Computed values

| formula | symmetry | case | functional | volume [Å³ per atom] | experimental value |
|---|---|---|---|---|---|
| tantalum monosulfide | R-3m, rhombohedral | - | r2SCAN+rVV10 | 19.0 | - |
| Hf2NiP | P21/m | - | r²SCAN | 16.1 | - |
| PbI$_{2}$Cl$_{2}$ | C2/c, monoclinic | - | r2SCAN+rVV10 | 37.2 | - |
| Rb2In2As2O | P63/mmc | - | r2SCAN+rVV10 | 26.9 | - |
| CsCl-type MgPd | Pm-3m | no spin | r²SCAN | 15.7 | MgPd (Pm-3m): volume 15.19 Å³/atom (diffraction) |
| MnTaOF5·4H2O | P21 | - | r2SCAN+U+rVV10 | 9.9 | - |
| PuCu$_{4}$Al | Cmmm, orthorhombic | - | r²SCAN | 15.4 | - |
| Sr$_{3}$B$_{2}$S$_{6}$ | C2/c, monoclinic | - | HSE | 23.6 | volume 23.05 Å³/atom (diffraction) |
| Na$_{5}$Ni$_{9}$O$_{16}$ | P2/m, monoclinic | - | r²SCAN | 9.9 | - |
| K$_{5}$Sc$_{3}$F$_{14}$ | P4/mnc, tetragonal | - | r²SCAN | 16.4 | - |
| rhombohedral lithium niobate | R3c, rhombohedral | - | r²SCAN | 10.6 | volume 10.62 Å³/atom (293 K, diffraction) |
| Ca$_{2}$CdN | Cmcm, orthorhombic | - | r²SCAN | 21.9 | - |